According to optPBE-vdW, hexagonal Ti3Ir2NiZn3 (P-62m, #189) has a volume of 14.9 Å³ per atom.
At the r2SCAN level, tetragonal CdSiSb2 (I-42d, #122) shows a volume of 30.4 Å³ per atom.
According to PET-MAD-S 1.6 (machine-learned potential), tetragonal BaGa2SiN4 (I-42m, #121) has a volume of 12.9 Å³ per atom.
At the LAK level, tetragonal Mg4RhAg (P4/mmm, #123) (at 4.5 GPa) shows a volume of 17.3 Å³ per atom.
At the r²SCAN-L level, tetragonal ScAu (P4/nmm, #129) shows a volume of 20.5 Å³ per atom. In experiments on ScAu (Pm-3m), the volume is 19.14 Å³/atom (diffraction).
According to SevenNet-l3i5 (machine-learned potential), orthorhombic HfRhPtPd (Pmmm, #47) has a volume of 16.1 Å³ per atom.
At the PET-OMat-S+D3(BJ) (machine-learned potential) level, VSeBr (P21/m) (at 6 GPa) (remark: doubtful: it relaxed to a cell whose proportions differ from the given one's by over 8%) shows a volume of 18.3 Å³ per atom.
According to mBEEF, tetragonal SrTa2O6 (P4/mmm, #123) has a volume of 13.7 Å³ per atom. In the lab, SrTa2O6 (Pnma) shows a volume of 13.12 Å³/atom (diffraction).